Calculations on Al2InGa5As7Sb (space group Pm) (+0.5% uniaxial strain along [001]) with DFT (r2SCAN) yield a largest Ga–ligand distance in the first coordination shell of 2.513 angstrom and an average Poisson strain of -0.102 %. With DFT (r2SCAN), we obtain for Ta3Sc2S6 (space group R32) a V/N of 17.6 Å^3/atom. Calculations on C5H5Cl3Ti (space group P21/m) with r²SCAN+D3(BJ) yield a min. Ti–1NN distance of 2.230 angstrom and a largest Ti–ligand distance in the first coordination shell of 2.350 angstrom. Calculations on MnPtBi2O8 (space group Cmmm) with DFT (PBEsol) yield a density of electronic states g(E) within roughly 0.4 eV on either side of the Fermi level of 0.343 states/eV per atom, a spin polarization around the Fermi energy of 4.70 % and a maximum local spin moment of 2.687 μB. With DFT (PBEsol), we obtain for TiCo4Al3 (space group I4/mmm) (at 3 GPa) a density of electronic states g(E) within roughly 0.2 eV on either side of the Fermi level of 0.653 states/eV per atom, a spin polarization around the Fermi energy of 39.49 % and a maximum local spin moment of 0.244 μB. Calculations on ramsdellite TiO2 (space group Pnma) (+2% biaxial strain in the (100) plane) with DFT (PBEsol) yield an energy relative to the unstrained structure of 6.106 meV/atom and a mean in-plane normal stress in the tension-positive convention of 4.279 GPa. Calculations on ZnHg3TeSe3 (space group Cm) with PET-OMat-S+D3(BJ) (machine-learned potential) yield a G_Hill of 13.56 GPa, an isotropic Young's modulus in the Voigt–Reuss–Hill (VRH) scheme of 37.01 GPa, a polycrystalline Poisson's ratio ν (Hill average) of 0.365, a polycrystalline longitudinal sound velocity of 2.938 km s⁻¹, a vt (polycrystal) of 1.356 km s⁻¹ and a Debye temperature ΘD from the average sound velocity of 148.0 K. Calculations on Ta3Au (space group Cmmm) (at 8 GPa) with DFT (r2SCAN) yield a V/N of 17.1 Å^3/atom. In the lab, Ta3Au (Pm-3n) at ambient pressure shows a volume of 17.78 Å³/atom (diffraction).